First-principles data

* ordered Ga₀.₂₅Al₀.₇₅As [No. 156], neutral aluminum-on-arsenic antisite defect (site 4 of 4), calculated in a cell of 32 atoms: LDA max. atomic spin moment m_s 0.000 Bohr magnetons
* Au₃In₄Sn₂ [No. 119]: PBEsol atomic volume 23.8 Å3/atom
* ordered Hf₀.₅Ti₀.₅NiSi [No. 38]: r²SCAN c-axis lattice parameter 13.61 Å, density 7.674 g/cm³, average distance from each atom to its closest neighbor 2.494 Å, average bond length from Hf to its 12 closest atoms 2.921 Å
* monocalcium aluminate [No. 11]: HSE06 cell length a 5.554 Å, b 3.768 Å, c-axis lattice parameter 7.057 Å, density 3.626 g/cm³, average distance from each atom to its closest neighbor 1.946 Å, β angle of the conventional unit cell 101.4 deg [expt.: a = 5.556, b = 3.763, c = 7.056 Å (on the paper's own axes); CaAl2O4 (P21/c): density 2.98 g/cm³ (printed as relative density)]
* ZrPdSn [No. 194]: r²SCAN computed bandgap 0.00 eV
* Ti₄CrC₂N₃ [No. 160], fluorine atom occupying a nitrogen lattice site (site 1 of 3), sublattice concentration 1/12: r²SCAN+rVV10 (remark: doubtful) net spin magnetization integrated over the cell 8.475 Bohr magnetons
* Al₂SeSCl₂ [No. 6]: rev-vdW-DF2 G_VRH 13.89 GPa, Hill Young's modulus E_H 35.28 GPa, ΔH_mix relative to AlSCl (P3m1) and AlSeCl (P3m1) 2.891 meV per atom, Hill-averaged Poisson ratio 0.270
* Sc5ZrAu4 [P4/mmm]: r²SCAN+D3(BJ) atomic volume 19.9 Å3/atom
* CaAl₂Se₄(100) [No. 97], 7.4-Å-thick slab: HISS computed minimum direct energy gap 4.267 eV
* rock-salt indium nitride [No. 225], platinum atom occupying an indium lattice site, sublattice concentration 1/16: HSE06 (remark: doubtful: a missing or small moment may come from starting with too little spin, or none) computed maximum bandgap in the neighbourhood of the Fermi energy 0.689 eV, computed highest occupied to lowest unoccupied eigenvalue gap 0.000 eV [expt.: undoped InN (P63mc): band gap 0.7 eV (approximate)]
* Rb3HCl2 [P-3m1]: PET-OMAD-S (machine-learned potential) ΔE_f -1.37 eV per atom
* ordered Mg₀.₂Cd₀.₈S₀.₆Se₀.₄ [No. 8]: PBEsol computed maximum bandgap in the neighbourhood of the Fermi energy 0.736 eV, computed highest occupied to lowest unoccupied eigenvalue gap 0.736 eV
* CdCN2 [R-3m], (11-20) surface, 5.3 Å film: HSE06 EA 2.29 eV
* MnFeCo₄Ni₄ [No. 25]: HSE06 (remark: doubtful: it relaxed to a cell whose proportions differ from the given one's by over 8%) average DOS within approximately ±0.4 eV of the Fermi level 0.326 states/eV per atom, spin polarization near the Fermi level -31.53 %, max. atomic spin moment m_s 3.926 Bohr magnetons, ΔH_mix relative to MnFe₅Ni₄ (Pmmm) and MnCo₅Ni₄ (Pmmm) 33.67 meV per atom
* ordered Cd₀.₂Hg₀.₈Te [No. 82]: PBEsol+D3 G_VRH 12.10 GPa, Hill Young's modulus E_H 33.62 GPa, elastic constant C11 64.28 GPa, elastic constant C12 41.95 GPa, elastic constant C13 46.13 GPa [expt.: Cd0.2Hg0.8Te (alloy, F-43m): Young's modulus 48.1 GPa (single crystal, (111) face, Bridgman-grown)]
* YbZnPb(10-10) [No. 186], 12.2-Å-thick slab: r²SCAN (remark: doubtful) average DOS within approximately ±0.2 eV of the Fermi level 2.472 states/eV per atom
* 6H-zinc sulfide, gold atom occupying a zinc lattice site (site 1 of 3), sublattice concentration 1/24: PBEsol (remark: doubtful: the moment doesn't fit the electron count, so bands are partly filled on this k-mesh) net spin magnetization integrated over the cell 0.556 Bohr magnetons, max. atomic spin moment m_s 0.133 Bohr magnetons
* Ti₆RhNi₅(100) [No. 12], 19.1-Å-thick slab: MACE-MPA-0 (machine-learned potential) surface energy 1.83 J/m2
* Zr₂Pd₉Ga [No. 123], titanium atom occupying a zirconium lattice site, sublattice concentration 1/4: r²SCAN average DOS within approximately ±0.4 eV of the Fermi level 0.335 states/eV per atom
* alpha-lead(II) oxide [No. 129]: PBEsol+D3 computed maximum bandgap in the neighbourhood of the Fermi energy 1.134 eV, computed highest occupied to lowest unoccupied eigenvalue gap 1.134 eV [expt.: band gap 1.9 eV (litharge (α, tetragonal))]
* ordered Ta₀.₆₂₅Nb₀.₃₇₅ [No. 123]: r²SCAN atomic volume 18.0 Å3/atom
* ordered Cd₀.₆Hg₀.₄S₀.₈Se₀.₂(100) [No. 119], 8.3-Å-thick slab: HSE06 EA 4.32 eV
* B4P2AsSb [Pmm2], Ga substituting for B (next to 2 P and 2 Sb), 1 in 16: r²SCAN+rVV10 energy of substitution 1.24 eV
* K₂TiAs₂ [No. 72]: r²SCAN cell length a 7.216 Å, b 13.37 Å, c-axis lattice parameter 6.512 Å
* V4CrMn3 [P4/mmm], Nb substituting for Cr, 1 in 4: PBEsol (remark: doubtful: the average over energy may be far from the value at the Fermi level itself, and can even change the other way) average DOS within approximately ±0.4 eV of the Fermi level 0.605 states/eV per atom
* tetragonal triuranium silicide(101), 4.8-Å-thick slab: PBEsol work function Φ 3.68 eV
* Ti2Sn [P63/mmc], Si substituting for Sn, 1 in 12: PET-OMat-S (machine-learned potential) energy of substitution -0.69 eV
* PdSnS(010) [No. 29], 18.3-Å-thick slab: HSE06 computed bandgap 0.00 eV
* Ta₂GaC MAX phase [No. 194], germanium atom occupying a gallium lattice site, sublattice concentration 1/8: r²SCAN cell length a 3.116 Å, c-axis lattice parameter 13.48 Å, average nearest-neighbor distance at the 12-coordinate dopant site 2.950 Å, atomic volume change ΔΩ/Ω_0 -0.003 %
* CoNiCu₂(11-20) [No. 156], 5.0-Å-thick slab: HSE06 average DOS within approximately ±0.2 eV of the Fermi level 0.295 states/eV per atom, spin polarization near the Fermi level 12.03 %, max. atomic spin moment m_s 2.182 Bohr magnetons
* Sc5Al3N8 [P4mm]: optB88-vdW computed maximum bandgap in the neighbourhood of the Fermi energy 0.328 eV, computed highest occupied to lowest unoccupied eigenvalue gap 0.328 eV
* Ca3Ga2O6 [I4/mmm], (101) surface, 11.1 Å film: r²SCAN surface energy 0.87 J/m2